When Ga_Sn in SnAu5 [R32, rhombohedral] (1 out of 4) is calculated with PBE+D3(BJ) (remark: doubtful), the electronic density of states near the Fermi level (within about 0.4 eV) is 0.287 states/eV per atom.

When Cr_Fe in B2 FeCo (1 out of 16) is calculated with DFT-PBEsol, the electronic density of states near the Fermi level (within about 0.4 eV) is 0.780 states/eV per atom, the electron spin polarization in an energy window around EF is -37.01 %, the total spin magnetic moment of the cell is 70.84 μB and the maximum site-projected spin moment is 2.754 μB.

We ran PBE+D3 on CuAl2 [P-3m1, trigonal] (+2% biaxial strain in the (0001) plane ({111} of the parent cubic lattice)) (remark: doubtful) and found that its electronic density of states near the Fermi level (within about 0.4 eV) is 0.299 states/eV per atom.

When indium metal [Im-3m, cubic] is calculated with DFT-PBE, the electronic density of states near the Fermi level (within about 0.4 eV) is 0.497 states/eV per atom, the C11 is 33.11 GPa, the C12 is 35.10 GPa and the C44 is 8.45 GPa.

When BaPtSb [P-6m2] is calculated with DFT-PBE (remark: doubtful), the electronic density of states near the Fermi level (within about 0.4 eV) is 0.574 states/eV per atom.

When a free-standing 2D crystal of Sn2Ta2Se7S is calculated with DFT-PBE, the electronic density of states near the Fermi level (within about 0.4 eV) is 0.333 states/eV per atom.

When P_Se (site 2 of 4) in HfW2TaSe8 [P-6m2, hexagonal] (12.5% P-doped) is calculated with PBE+D3(BJ), the electronic density of states near the Fermi level (within about 0.4 eV) is 0.389 states/eV per atom.

When rutile chromium(IV) oxide is calculated with DFT-r2SCAN, the electronic density of states near the Fermi level (within about 0.4 eV) is 0.235 states/eV per atom, the electron spin polarization in an energy window around EF is 100 % and the maximum site-projected spin moment is 2.241 μB.

We ran DFT-PBEsol on W3CsO9 [P6/mmm, hexagonal] and found that its electronic density of states near the Fermi level (within about 0.4 eV) is 0.119 states/eV per atom.

We ran DFT-r2SCAN on a neutral Bi-on-Hf antisite in HfPdBi [I4mm] (27-atom cell) and found that its electronic density of states near the Fermi level (within about 0.4 eV) is 0.522 states/eV per atom.

We ran DFT-PBEsol on nickelous oxide [Fm-3m, cubic] (remark: doubtful) and found that its electronic density of states near the Fermi level (within about 0.4 eV) is 0.961 states/eV per atom.

We ran DFT-PBEsol on GeSi2C2Sn [P3m1, trigonal] and found that its electronic density of states near the Fermi level (within about 0.4 eV) is 0.140 states/eV per atom.

When V_Fe⁰ in SnFe3 [P63/mmc, hexagonal] (supercell of 24 atoms) is calculated with DFT-PBEsol, the electronic density of states near the Fermi level (within about 0.4 eV) is 0.795 states/eV per atom, the electron spin polarization in an energy window around EF is -26.67 %, the total spin magnetic moment of the cell is 37.38 μB and the maximum site-projected spin moment is 2.287 μB.

When Ge_P in titanium(III) orthophosphate [Cmcm, orthorhombic] (16.7% Ge-doped) is calculated with SCAN, the electronic density of states near the Fermi level (within about 0.4 eV) is 0.148 states/eV per atom.

When a neutral O vacancy (next to 3 W) in NbWO4 [P-6m2] (24-atom cell) is calculated with DFT (LDA) (remark: doubtful), the electronic density of states near the Fermi level (within about 0.4 eV) is 0.345 states/eV per atom.

We ran DFT-PBEsol on V_N⁰ (next to 6 Nb) in Nb2TaN3 [P-6m2, hexagonal] (supercell of 24 atoms) and found that its electronic density of states near the Fermi level (within about 0.4 eV) is 0.300 states/eV per atom.

When TaIrSi [Pnma] is calculated with DFT (LDA), the electronic density of states near the Fermi level (within about 0.4 eV) is 0.332 states/eV per atom.

When Al_Li (site 6 of 6) in Tl5CdLi6 [P3m1, trigonal] (16.7% Al-doped) is calculated with DFT-PBE, the electronic density of states near the Fermi level (within about 0.4 eV) is 0.358 states/eV per atom.

When Al5CuMoW [Cmmm, orthorhombic] (biaxially strained by +1.5% in the ordered crystal's own (110) plane) is calculated with rev-vdW-DF2, the electronic density of states near the Fermi level (within about 0.4 eV) is 0.191 states/eV per atom.

When Te_P in CuSrP [P63/mmc, hexagonal] (1 out of 8) is calculated with PW91 (remark: doubtful), the electronic density of states near the Fermi level (within about 0.4 eV) is 0.216 states/eV per atom.

When a sheet of MoReSe3S is calculated with DFT-PBEsol, the electronic density of states near the Fermi level (within about 0.4 eV) is 0.385 states/eV per atom and the E_mix (reference: MoReS4 and MoReSe4 sheets of the same type) is 6.584 meV/atom.

We ran DFT-r2SCAN on Y_Hf in TiHfSi4 [P-1, triclinic] (1 out of 6) and found that its electronic density of states near the Fermi level (within about 0.4 eV) is 0.237 states/eV per atom.

When Ni [Fm-3m] is calculated with DFT (LDA), the electronic density of states near the Fermi level (within about 0.4 eV) is 1.530 states/eV per atom, the electron spin polarization in an energy window around EF is -61.05 % and the maximum site-projected spin moment is 0.600 μB. In experiments on Ni (Fm-3m), the ordered moment is 0.62 μB (for Ni, neutron scattering).

We ran r2SCAN+D3(BJ) on Ga_Nb (site 1 of 2) in MoWNb2S8 [Pmm2, orthorhombic] (1 out of 8) and found that its electronic density of states near the Fermi level (within about 0.4 eV) is 0.371 states/eV per atom.